Calculated properties

tetragonal Ni$_{2}$PtCoSi$_{4}$ (I4mm), I4mm ordered phase, 20% dissimilar pairs by DFT (PBEsol) (remark: doubtful: it relaxed to a cell whose proportions differ from the given one's by over 8%) => calculated energy gap 0.00 eV
tetragonal BiScMg (P4/nmm) by vdW-DF2 => calculated energy gap 0.00 eV
trigonal Pb$_{2}$Mg$_{2}$SSe$_{3}$ (P3m1) by GLLB-SC => calculated energy gap 2.71 eV
orthorhombic GaCuO$_{2}$ (Pna2$_{1}$), -2.4% uniaxial deformation along [001], cell otherwise fixed by HSE06 hybrid DFT => calculated energy gap 1.29 eV [expt.: unstrained GaCuO2 (Pna21): band gap = 1.47 eV (powder, diffuse reflectance absorption edge)]
triclinic C$_{6}$H$_{6}$N$_{2}$O$_{2}$Te (P$\bar{1}$), at a pressure of 0.5 GPa by DSH => calculated energy gap 4.08 eV
trigonal Zn$_{2}$CdO$_{3}$ (P3m1) by HSE06 hybrid DFT => calculated energy gap 1.11 eV
Ta2MoO8 (Cmm2), +4.5% shear strain between [010] and [001] by HSE06@PBE (remark: doubtful: the cells may differ in a second way, such as a distortion that only some of them made, so their differences needn't come from the stated change) => calculated energy gap 2.92 eV
HgI (I4/mmm), at 1 GPa by r²SCAN+D3(BJ) => calculated energy gap 1.48 eV [expt.: HgI (I4/mmm): band gap = 2.37 eV (at 300 K, by optical absorption, on a single crystal)]
rhombohedral AuSbO$_{2}$ (R$\bar{3}$m) by r2SCAN meta-GGA => calculated energy gap 0.00 eV
monoclinic CdSiAs$_{2}$ (Cm) by DFT-LDA => calculated energy gap 0.00 eV [expt.: CdSiAs2 (I-42d): band gap = 1.55 eV]
UCu4Al8 (I4/mmm) by HSE06 hybrid DFT => calculated energy gap 0.00 eV
BeGa2SiN4 (I-42m) by HSE06 hybrid DFT => calculated energy gap 4.73 eV
monoclinic CoGdC$_{2}$ (Cc) by HSE06 hybrid DFT => calculated energy gap 0.00 eV
rhombohedral Ga$_{5}$In$_{2}$P$_{3}$As$_{4}$ (R3m), at a pressure of 3 GPa by HLE17 => calculated energy gap 0.61 eV
2H-MoS2 (P63/mmc), at 2 GPa by r²SCAN+rVV10 => calculated energy gap 0.86 eV
cubic CoV$_{4}$Nb (F$\bar{4}$3m) by HSE06 hybrid DFT => calculated energy gap 0.00 eV
orthorhombic SnO$_{2}$ (Pbca) by vdW-DF3-opt1 => calculated energy gap 1.11 eV [expt.: SnO2 (P42/mnm): band gap = 3.47 eV (298 K)]
trigonal MgSc$_{2}$GeO$_{5}$ (P3m1) by HSE06 hybrid DFT => calculated energy gap 3.13 eV
VMnSe5 (P21/m), on the lattice of NbMnSe5 by HSE06 hybrid DFT => calculated energy gap 0.00 eV
trigonal PtZr$_{2}$S$_{6}$ (P$\bar{3}$m1) by HSE06 hybrid DFT => calculated energy gap 1.26 eV
cubic SnGe$_{5}$N$_{8}$ (F$\bar{4}$3m), in the unit cell of SnSi$_{5}$N$_{8}$ by HSE06 hybrid DFT => calculated energy gap 4.11 eV
trigonal Zr$_{3}$TiS$_{4}$Se$_{4}$ (P3m1), at a pressure of 1 GPa by HSE06+D3(BJ) => calculated energy gap 0.48 eV
monoclinic TlLa$_{2}$NaSe$_{3}$S (C2/m), C2/m ordered phase, 42% dissimilar pairs by vdW-DF2 => calculated energy gap 1.66 eV
tetragonal CuZr$_{2}$Hf (P4/mmm) by DFT-LDA => calculated energy gap 0.00 eV
triclinic Ga$_{2}$CaSr$_{2}$P$_{4}$ (P1), +1.5% [100] uniaxial strain by vdW-DF2 => calculated energy gap 1.11 eV
La2OsRu2Ni (C2/m) by optB88-vdW => calculated energy gap 0.00 eV
hexagonal Ag$_{4}$Mg$_{6}$Ba (P$\bar{6}$m2), under +4.5% shear between [11$\bar{2}$0] and [0001] by DFT (PBEsol) => calculated energy gap 0.00 eV
chalcopyrite AlAgSe$_{2}$ by HSE06 hybrid DFT => calculated energy gap 2.26 eV [expt.: band gap = 2.55 eV (chalcopyrite)]
C13H10N4O5 (C2), +1.5% biaxial strain in the (010) plane by rVV10 => calculated energy gap 1.68 eV
monoclinic Ni$_{2}$Ir$_{2}$Ge$_{3}$Si (Pm), +1.5% (010) biaxial strain by DFT-LDA => calculated energy gap 0.00 eV
trigonal Ti$_{3}$SSe$_{2}$Te$_{3}$ (P3m1), in the unit cell of Hf$_{3}$SSe$_{2}$Te$_{3}$ by HSE06 hybrid DFT => calculated energy gap 0.00 eV
monoclinic ZnPb$_{5}$S$_{2}$Te$_{4}$ (Cm) by HSE06 hybrid DFT => calculated energy gap 1.34 eV